[r2SCAN] ZrNbW2N4 in Pmm2, no. 25: formation energy per atom = -0.92 eV per atom
[PBE] As2Se3, sheet, on the lattice of Sb2Se3: electron affinity = 5.16 eV
[PET-OMat-S (machine-learned potential)] IrCoGeSi in P21, no. 4, +1.5% uniaxial strain along [100], other dimensions held: E_strain = 1.612 meV atom⁻¹, stress along the uniaxial loading direction (positive for tension) = 2.540 GPa
[PET-OMat-S (machine-learned potential)] beta-Ag2Te, +0.8% biaxial strain in the (010) plane: V/N = 23.7 Å^3/atom [measured: unstrained Ag2Te (P21/c): volume 22.58 Å³/atom (295 K, diffraction)]
[CHGNet 0.3.0 (machine-learned potential)] Sr2RhO4 in I4/mmm, no. 139: V/N = 14.2 Å^3/atom
[r2SCAN] TiGeN2O in Cc, +2.25% shear strain between [001] and [100]: orientationally averaged effective hole mass (harmonic average) = 2.056 m_e, E_strain = 0.628 meV atom⁻¹, shearing stress (τ) = 0.581 GPa
[PBE] Ta3AlC2 MAX phase, -1.5% uniaxial strain along [0001]: electronic DOS in a window of about ±0.4 eV centered on the Fermi energy = 0.205 states/eV per atom
[PBE] ordered NaBiS1.5Te0.5 in Cm, no. 8, -0.8% uniaxial strain along [100]: maximum distance from S to its first-shell neighbors = 3.237 Å, strain averaged over the two transverse directions = 0.162 %
[LAK] Sn3Si5 in R3m: calculated band gap = 0.42 eV
[PET-OMAD-S (machine-learned potential)] GaB2N3 in Imm2, no. 44, -0.8% biaxial strain in the (001) plane: E_strain = 1.663 meV atom⁻¹, average in-plane stress (σ_xx + σ_yy)/2 (tensile > 0) = -4.595 GPa
[vdW-DF-C09] TaCo in P-6m2, no. 187 (remark: doubtful): net magnetization = 0.38 Bohr magnetons per atom
[PBE+U] Sr2Ni2GeO7 in P21, no. 4: a-axis lattice constant = 5.377 Å, unit cell dimension b = 8.142 Å, lattice parameter c = 8.147 Å, lattice angle β of the conventional cell = 90.50 degrees
[r2SCAN] fluorite-type Al2Cu: V/N = 15.8 Å^3/atom [measured: Al2Cu (I4/mcm): volume 14.96 Å³/atom (diffraction)]
[PBE] YNi4Ga4Al4 in I4/mmm, no. 139: a-axis lattice constant = 8.616 Å, lattice parameter c = 5.070 Å
[GW (G0W0 from LDA)] ordered BaSe0.5S0.5 in P4/mmm, no. 123, +2.4% biaxial strain in the (001) plane: calculated minimum direct band gap = 3.181 eV
[GFN1-xTB (tight binding)] W2SSe3 in P-3m1, P-3m1 order with 20% unlike pairs: V/N = 18.3 Å^3/atom